DFT results

In the lab, CdP2O6 (C2/c) shows a volume of 13.41 Å³/atom (296 K, diffraction). Calculations on trigonal CdP2O6 [P-31m] with SCAN+rVV10 yield a volume of 10 Å3/atom.

With HISS, we obtain for tetragonal BiInNi2Ti2 [I-42d] a volume of 17 Å3/atom.

Calculations on Rh2CuAl [Fm-3m] with DFT (PBEsol) yield a volume of 13 Å3/atom.

Calculations on rhombohedral SnHgCl6 [R-3] with DFT-LDA yield a volume of 24 Å3/atom.

Calculations on monoclinic Na2HPS4 [Cm] with HSE06 hybrid DFT yield a volume of 24 Å3/atom.

With HSE06 hybrid DFT, we obtain for cubic SrBaGe2O6 [Fm-3m] a volume of 11 Å3/atom.

In experiments on unstrained SnO2 (P42/mnm), the volume is 11.92 Å³/atom (diffraction). With HSE06 hybrid DFT, we obtain for tetragonal rutile SnO2 (+1.6% uniaxial strain along [110]) a volume of 12 Å3/atom.

Calculations on tetragonal KRbS [P42/mmc] with MS-B86bl yield a volume of 39 Å3/atom.

Calculations on orthorhombic In6PAs4Sb [Pmm2] with DFT (PBEsol) yield a volume of 29 Å3/atom.

Calculations on monoclinic ZrTl2Cl4IBr [Cm] (+3% biaxial strain in the (001) plane) with r2SCAN meta-GGA yield a volume of 33 Å3/atom.

With DFT (PBEsol), we obtain for monoclinic BiRbCl3F [Cm] (remark: doubtful) a volume of 30 Å3/atom.

Calculations on tetragonal InSc2CdN [P4/mmm] with HSE06 hybrid DFT yield a volume of 18 Å3/atom.

Calculations on trigonal Sn3Pb3S4Se2 [P3m1] with PET-OMat-S (machine-learned potential) yield a volume of 27 Å3/atom.

Calculations on trigonal Mg2BaN2 [P-3m1] with HISS+SOC yield a volume of 15 Å3/atom.

Calculations on triclinic GaAl2Zn9 [P-1] with r2SCAN meta-GGA yield a volume of 15 Å3/atom.

With r2SCAN+rVV10, we obtain for rhombohedral Sn2Ag [R-3m] a volume of 25 Å3/atom.